Q: What does PBEsol give for the La-Pd-Cu-Al compound La₂Pd₃CuAl₄ [P-4m2, No. 115]?
A: The ΔHf is -0.73 eV atom⁻¹.

Task: estimate the PBEsol result for W2Mo2NbCrC6 [Cm] (-3.6% biaxial strain in the (001) plane).
Answer: mean density of states in a window of roughly ±0.4 eV centred on EF 0.327 states/eV per atom, energy relative to the unstrained structure 68.00 meV per atom and ⟨σ∥⟩ (tension positive) -31.73 GPa

Task: estimate the PBEsol result for the V-Re-Al compound V₂ReAl [P4₂/mmc, No. 131].
Answer: ΔHf -0.30 eV atom⁻¹

Q: What does MACE-MPA-0 (machine-learned potential) give for Cd₃Be₂SSe₄ [R3m, No. 160] (remark: without LO-TO splitting)?
A: The highest-frequency Γ mode without LO–TO splitting is 530 cm-1.

Q: What does rVV10 give for C2H5N3S3 [Cc]?
A: The direction-averaged hole mass mh (harmonic mean) is 3.201 m₀, the G_VRH is 5.79 GPa, the aggregate Young's modulus Y (VRH) is 15.61 GPa and the polycrystalline Poisson's ratio ν (Hill average) is 0.347.

Task: estimate the HSE06 result for V10Ru [C2/m] (+2% biaxial strain in the (001) plane).
Answer: V/N 13.1 Å³/atom

Task: estimate the PET-OMAD-S+D3(BJ) (machine-learned potential) result for CS₂ [P4₂/mnm, No. 136] (+0.75% biaxial strain in the (001) plane) (remark: doubtful: it relaxed to a cell whose proportions differ from the given one's by over 8%; without LO-TO splitting).
Answer: highest-frequency Γ mode without LO–TO splitting 1514 cm-1
In the lab, unstrained CS2 (Cmce) shows a highest zone-centre phonon of 1530 cm⁻¹ (ATR infrared).

Q: What does r2SCAN give for C₁₄H₂₀MnN₂S₁₀ [P-1, No. 2] (remark: doubtful: it includes the strain energy of another functional's geometry)?
A: The ΔHf is -0.07 eV atom⁻¹.

Q: What does LDA give for TaNbI₆Br₂ [C2, No. 5] (+1.5% uniaxial strain along [010], other dimensions held)?
A: The electron effective mass m* is 1.66 m₀.

Task: estimate the r2SCAN result for the Hf-Pd-Ag-Au compound Hf₄Pd₂AgAu₅ [I4mm, No. 107] (I4mm order with 50% unlike pairs).
Answer: V/N 17.8 Å³/atom

Q: What does RPA@r²SCAN give for the Ti-Ta-V compound Ti₂Ta₃V₃ [Immm, No. 71]?
A: The ΔHf is 0.05 eV atom⁻¹.

Task: estimate the r2SCAN result for LuInS3 [Cmc21].
Answer: calculated smallest valence-to-conduction band gap at the same k-point 2.335 eV